Computed values

HISS predicts that a (001)-oriented surface of SnSSe [F-43m, #216] (film 10.6 angstroms in thickness) has an electron affinity of 5.02 eV.

GGA-PBEsol gives Rh₄PtGa₅ [P4/mmm, #123] an elastic constant C33 of 225.1 GPa, an elastic constant C44 of 57.04 GPa, a Poisson's ratio (Hill average) of 0.391, a longitudinal speed of sound in a polycrystal of 4.839 km/s, a transverse speed of sound in a polycrystal of 2.051 km/s and an elastic Debye temperature of 288.6 K.

r²SCAN gives Hg substituting for Ga (next to 1 Ga and 3 Ir) in Sc3IrGa3 [C2/m] (1 in 18) a density of states within about 0.4 eV of the Fermi level of 0.615 states/eV per atom.

HISS predicts that a (001) film of Au2Ga5 (about 10 Å thick (on the ordered crystal's own axes), with Cu for the outermost Au) has a calculated band gap of 0.00 eV.

GGA-PBEsol predicts that Zr₂Si [P-62m, #189] has a volume of 19.3 Å³/atom. As measured, Zr2Si (I4/mcm) has a volume of 19.29 Å³/atom (diffraction).

GGA-PBEsol gives a (11-20)-oriented surface of LiSrP [P6₃/mmc, #194] (film 8.7 angstroms in thickness) a calculated smallest direct gap of 0.931 eV.

LDA gives a (100)-oriented surface of AuAg₄Al [Cmmm, #65] (film 7.8 angstroms in thickness) a density of states within about 0.2 eV of the Fermi level of 0.367 states/eV per atom.

r²SCAN gives Sr₂Ir₄InGe₃ [P-4m2, #115] a lattice constant a of 4.297 Å and a lattice constant c of 10.56 Å.

Hartree-Fock gives Se substituting for S (next to 4 Cd) in ordered Cd₀.₈Zn₀.₂S₀.₈Te₀.₂ [I-4m2, #119] (1 of 12 replaced) a calculated widest gap near the Fermi level of 7.019 eV and a calculated gap between filled and empty levels of 7.019 eV.

LDA predicts that a (010)-oriented surface of TiCoSi [P2₁/m, #11] (film 7.3 angstroms in thickness) has a density of states within about 0.2 eV of the Fermi level of 0.901 states/eV per atom.

WC predicts that a (010)-oriented surface of GaAlBAs₃ [Cm, #8] (film 3.8 angstroms in thickness) has an ionization energy of 5.24 eV.

GGA-PBEsol gives Pb substituting for Na in NaAg₃ZrSe₄ [P-43m, #215] (1 of 4 replaced) a calculated widest gap near the Fermi level of 1.266 eV and a calculated gap between filled and empty levels of 0.000 eV.

MS-B86bl predicts that Zn substituting for Ga (site 2 of 3) in La₂IrPt₃Ga₄ [C222, #21] (1 of 12 replaced) has a density of states within about 0.4 eV of the Fermi level of 0.554 states/eV per atom.

r²SCAN predicts that Na₃AsS₄ [Pmn2₁, #31] (remark: doubtful) has a mean electron mass of 1.95 m_e.

r2SCAN+D3(BJ)-ATM predicts that a (001)-oriented surface of ScAsSe [Pnma, #62] (film 9.0 angstroms in thickness) has a calculated smallest direct gap of 0.467 eV.

MACE-MPA-0 (machine-learned potential) gives LaOH [R-3m, #166] a volume of 15.7 Å³/atom.

vdW-DF-cx gives a (110)-oriented film of NiCu₄ (around 8 Å thick, {210} surface in the parent cubic setting, substitutional Ir on the outermost Cu sites) a density of states within about 0.2 eV of the Fermi level of 1.384 states/eV per atom, a spin polarisation near the Fermi level of -45.78 % and a largest spin moment on one atom of 0.569 μB.

PET-OMAD-S (machine-learned potential) predicts that Ir₄PtAl₅ [P4/mmm, #123] (remark: doubtful: it relaxed to a cell whose proportions differ from the given one's by over 8%) has a lowest optical phonon at the zone centre (negative if imaginary) of 61.41 cm⁻¹.

GGA-PBEsol gives Pd₃Se₂ [R32, #155] a volume of 18.3 Å³/atom.

r²SCAN predicts that a (100)-oriented surface of Sc₂NiCu₆ [C2/m, #12] (film 10.9 angstroms in thickness) has a work function of 4.38 eV.

SCAN+rVV10 gives a (010)-oriented surface of Ag₂CuAl₂ [Imm2, #44] (film 5.6 angstroms in thickness) (remark: doubtful: it includes the strain energy of another functional's geometry) a surface energy of 1.51 J/m2.

r²SCAN predicts that Hf substituting for In (site 1 of 2) in cubic In₂O₃ (1 of 16 replaced) has a calculated widest gap near the Fermi level of 1.734 eV and a calculated gap between filled and empty levels of 0.000 eV. Experimentally, undoped In2O3 (Ia-3) has a band gap of 2.72 eV (single crystal, indirect, optical absorption).

HSE predicts that a neutral vacancy on the Y sublattice in YCo₂Si₂ [I4/mmm, #139] (supercell size: 25 atoms, reference: pure elements) (remark: doubtful: it includes the strain energy of another functional's geometry) has a defect formation energy of 5.32 eV.

HSE gives a (11-20)-oriented surface of ordered CaAuP₀.₅Sb₀.₅ [P3m1, #156] (film 4.4 angstroms in thickness) a calculated band gap of 1.09 eV.